formula  symmetry  case  functional  result  experiment
Al$_3$CoTi$_2$  P4/mmm  -  MVS  mean density of states in a window of roughly ±0.2 eV centred on E$_F$ 0.776 states/eV per atom  -
TaAu3  P-6m2  -  BEEF-vdW  mean density of states in a window of roughly ±0.2 eV centred on E$_F$ 0.475 states/eV per atom; average band velocity magnitude at E$_F$ 5.704 10⁵ m/s; energy relative to the P4/mmm phase 34.46 meV per atom  -
Ga$_5$ScZn  P4/mmm  using the YZnGa$_5$ cell parameters  BEEF-vdW  mean density of states in a window of roughly ±0.2 eV centred on E$_F$ 0.388 states/eV per atom  -
ScTi$_5$  P-62m  -  DFT (r2SCAN)  mean density of states in a window of roughly ±0.2 eV centred on E$_F$ 0.897 states/eV per atom; direction-averaged ω$_p$ 3.035 eV; ħω_p,ab 3.219 eV; Drude plasma energy ħω_p along the c axis 2.628 eV; (ρλ)_avg over directions 16.04 10⁻¹⁶ Ω m²; ρλ figure of merit for basal-plane transport 15.52 10⁻¹⁶ Ω m²  -
AuLuNi$_4$  F-43m  using the HfNi$_4$Au cell parameters  r2SCAN+rVV10  mean density of states in a window of roughly ±0.2 eV centred on E$_F$ 0.860 states/eV per atom  -
AuSr$_4$Zn  P4/mmm  -  DFT (PBEsol)  mean density of states in a window of roughly ±0.2 eV centred on E$_F$ 1.339 states/eV per atom; direction-averaged ω$_p$ 3.017 eV; ħω_p,ab 2.898 eV; Drude plasma energy ħω_p along the c axis 3.241 eV; (ρλ)_avg over directions 16.28 10⁻¹⁶ Ω m²; ρλ figure of merit for basal-plane transport 17.26 10⁻¹⁶ Ω m²  -
N$_3$TiVW  P-6  -  MS-B86bl  mean density of states in a window of roughly ±0.2 eV centred on E$_F$ 0.081 states/eV per atom  -
MnCu4In  F-43m  +3% uniaxial strain along [110], other dimensions held  DFT (PBEsol)  mean density of states in a window of roughly ±0.2 eV centred on E$_F$ 0.314 states/eV per atom; spin polarization around the Fermi energy 36.00 %; max. atomic spin moment m$_s$ 3.988 μ_B; strain energy per atom 7.080 meV per atom; uniaxial tensile stress (negative in compression) 5.478 GPa  unstrained MnCu4In (P63mc): ordered moment 4.5 μB (for Mn, at 22 K, by neutron diffraction)
ordered AuMg$_{0.5}$Zn$_{0.5}$  P4/mmm  -  SOGGA  mean density of states in a window of roughly ±0.2 eV centred on E$_F$ 0.234 states/eV per atom; Voigt–Reuss–Hill shear modulus 30.63 GPa; VRH Young's modulus 84.54 GPa; elastic constant C$_{11}$ 133.6 GPa; elastic constant C$_{12}$ 112.2 GPa; elastic constant C$_{13}$ 112.4 GPa  -
YZn2Al  Amm2  -  DFT (PBEsol)  mean density of states in a window of roughly ±0.2 eV centred on E$_F$ 0.347 states/eV per atom; Voigt–Reuss–Hill shear modulus 55.66 GPa; VRH Young's modulus 136.5 GPa; polycrystalline Poisson's ratio ν (Hill average) 0.226; isotropic aggregate V$_P$ 5.261 km s⁻¹; transverse elastic wave velocity in the polycrystal 3.131 km s⁻¹  -
SbSc$_2$Te  R-3m  -  hybrid DFT (HSE06)  mean density of states in a window of roughly ±0.2 eV centred on E$_F$ 0.417 states/eV per atom; average band velocity magnitude at E$_F$ 5.891 10⁵ m/s; Voigt–Reuss–Hill shear modulus 40.69 GPa; VRH Young's modulus 102.0 GPa; elastic constant C$_{11}$ 121.4 GPa; elastic constant C$_{12}$ 37.97 GPa  -
CuO  P42/mmc  -1.6% uniaxial strain along [100]  hybrid DFT (HSE06)  mean density of states in a window of roughly ±0.2 eV centred on E$_F$ 0.366 states/eV per atom; average band velocity magnitude at E$_F$ 4.069 10⁵ m/s; strain energy per atom 1.076 meV per atom; uniaxial tensile stress (negative in compression) -1.974 GPa  -
Pd$_2$Tl$_3$  P-3m1  -2.4% biaxial strain in (10-10), no Poisson relaxation  TM  mean density of states in a window of roughly ±0.2 eV centred on E$_F$ 0.277 states/eV per atom; strain energy per atom 17.37 meV per atom; average of the two in-plane principal stresses (tension taken as positive) -5.640 GPa  -
CNSn$_2$Zr$_4$  P-3m1  -  DFT (PBEsol)  mean density of states in a window of roughly ±0.2 eV centred on E$_F$ 0.385 states/eV per atom; Voigt–Reuss–Hill shear modulus 83.47 GPa; VRH Young's modulus 210.3 GPa; elastic constant C$_{11}$ 238.7 GPa; elastic constant C$_{12}$ 88.41 GPa; elastic constant C$_{13}$ 101.6 GPa  -
Fe$_2$Ge$_2$La  I4/mmm  -  DFT-LDA  mean density of states in a window of roughly ±0.2 eV centred on E$_F$ 0.776 states/eV per atom  -
Co$_2$GeRuSi$_2$  P4mm  -  hybrid DFT (HSE06)  mean density of states in a window of roughly ±0.2 eV centred on E$_F$ 0.152 states/eV per atom; spin polarization around the Fermi energy 15.04 %; Voigt–Reuss–Hill shear modulus 58.96 GPa; VRH Young's modulus 162.3 GPa; elastic constant C$_{11}$ 379.4 GPa; elastic constant C$_{12}$ 120.0 GPa  -